How well do first-principles methods describe KTP-type KCr(PO4)F?

Volume. Calculations give 13.31 Å³/atom with r2SCAN+U. Experiment gives 13.37 Å³/atom (diffraction).